DFT results

When YB (space group Cmcm) is calculated with r2SCAN, the plasma frequency is 4.5 eV, the r.m.s. band velocity at the Fermi level is 0.50 ×10⁶ m/s, the Allen–Dynes logarithmically averaged phonon energy is 25 meV, the ħω̄_2 is 39 meV, the product λ⟨ω²⟩ of electron-phonon coupling strength and mean-square phonon energy is 680 meV² and the phonon energy at which the cumulative electron-phonon coupling λ(ω) reaches half its total is 19 meV.
We ran PBEsol with spin–orbit coupling on NiAs-type rhodium monotelluride and found that its plasma frequency is 5.5 eV, its r.m.s. band velocity at the Fermi level is 0.62 ×10⁶ m/s, its total density of states at E_F (spin up + spin down) is 0.60 per eV per atom, its λ is 0.65, its electron–phonon transport coupling constant λ_tr is 0.66 and its phonon energy at which the cumulative transport electron-phonon coupling reaches half its total is 11 meV.
When Rh2ZrIn (space group I4/mmm) is calculated with r2SCAN, the ħω_p,a is 1.9 eV and the plasma energy along the c axis is 7.4 eV.
We ran r2SCAN on BaRuIrGe2 (space group I-4m2) and found that its plasma frequency is 3.5 eV, its r.m.s. band velocity at the Fermi level is 0.52 ×10⁶ m/s, its total density of states at E_F (spin up + spin down) is 0.36 per eV per atom, its λ is 0.26, its electron–phonon transport coupling constant λ_tr is 0.26 and its phonon energy at which the cumulative transport electron-phonon coupling reaches half its total is 12 meV.
When LiLaGe2 (space group Pnma) is calculated with r2SCAN, the plasma frequency is 2.0 eV, the r.m.s. band velocity at the Fermi level is 0.38 ×10⁶ m/s, the total density of states at E_F (spin up + spin down) is 0.23 per eV per atom, the λ is 0.29, the electron–phonon transport coupling constant λ_tr is 0.29 and the phonon energy at which the cumulative transport electron-phonon coupling reaches half its total is 15 meV.
In experiments on IrTe2 (P-3m1), the plasma energy is 4.84 eV (roughly, in the basal plane, at 300 K, by optical reflectance, on a single crystal). We ran r2SCAN on iridium ditelluride (space group C2/m) and found that its plasma frequency is 2.1 eV, its r.m.s. band velocity at the Fermi level is 0.49 ×10⁶ m/s, its Allen–Dynes logarithmically averaged phonon energy is 13 meV, its ħω̄_2 is 16 meV, its product λ⟨ω²⟩ of electron-phonon coupling strength and mean-square phonon energy is 28 meV² and its phonon energy at which the cumulative electron-phonon coupling λ(ω) reaches half its total is 14 meV.
When Ag3Sn (space group I4/mmm) is calculated with PBEsol with spin–orbit coupling, the ħω_p,a is 7.2 eV and the plasma energy along the c axis is 6.1 eV.
We ran r2SCAN on C14 CaMg2 and found that its plasma frequency is 4.2 eV, its r.m.s. band velocity at the Fermi level is 0.60 ×10⁶ m/s, its total density of states at E_F (spin up + spin down) is 0.54 per eV per atom, its λ is 0.21, its electron–phonon transport coupling constant λ_tr is 0.19 and its phonon energy at which the cumulative transport electron-phonon coupling reaches half its total is 20 meV.
We ran PBEsol with spin–orbit coupling on ThIrSi3 (space group I4mm) and found that its plasma frequency is 3.7 eV, its r.m.s. band velocity at the Fermi level is 0.49 ×10⁶ m/s, its total density of states at E_F (spin up + spin down) is 0.38 per eV per atom, its λ is 0.46, its electron–phonon transport coupling constant λ_tr is 0.45 and its phonon energy at which the cumulative transport electron-phonon coupling reaches half its total is 18 meV.
We ran r2SCAN on TmCu2Ge2 (space group I4/mmm) and found that its ħω_p,a is 4.9 eV and its plasma energy along the c axis is 4.2 eV.
We ran PBEsol with spin–orbit coupling on Y2Ga2Te (space group R-3m) and found that its ħω_p,a is 2.6 eV and its plasma energy along the c axis is 2.9 eV.
We ran r2SCAN on YPdCuSi2 (space group I-4m2) and found that its plasma frequency is 5.5 eV, its r.m.s. band velocity at the Fermi level is 0.78 ×10⁶ m/s, its Allen–Dynes logarithmically averaged phonon energy is 20 meV, its ħω̄_2 is 26 meV, its product λ⟨ω²⟩ of electron-phonon coupling strength and mean-square phonon energy is 210 meV² and its phonon energy at which the cumulative electron-phonon coupling λ(ω) reaches half its total is 17 meV.
When Zr2NiP2 (space group P63/mmc) is calculated with r2SCAN, the plasma frequency is 2.4 eV, the r.m.s. band velocity at the Fermi level is 0.48 ×10⁶ m/s, the total density of states at E_F (spin up + spin down) is 0.15 per eV per atom, the λ is 0.15, the electron–phonon transport coupling constant λ_tr is 0.15 and the phonon energy at which the cumulative transport electron-phonon coupling reaches half its total is 20 meV.
When CaNb2Ru3 (space group P4/mmm) is calculated with r2SCAN, the ħω_p,a is 2.3 eV and the plasma energy along the c axis is 2.4 eV.
When Sc4As2PS (space group P2/m) is calculated with r2SCAN, the plasma frequency is 4.0 eV, the r.m.s. band velocity at the Fermi level is 0.71 ×10⁶ m/s, the Allen–Dynes logarithmically averaged phonon energy is 26 meV, the ħω̄_2 is 29 meV, the product λ⟨ω²⟩ of electron-phonon coupling strength and mean-square phonon energy is 150 meV² and the phonon energy at which the cumulative electron-phonon coupling λ(ω) reaches half its total is 29 meV.
When ordered MnGa0.5Al0.5 (space group Pmmm) is calculated with PBEsol, the plasma frequency per spin channel is 2.8 eV, the single-spin density of states at the Fermi energy is 0.22 per eV per atom, the λ_e-ph (spin-up and spin-down carriers, each) is 0.24 and the spin-resolved λ_tr (either spin channel) is 0.25.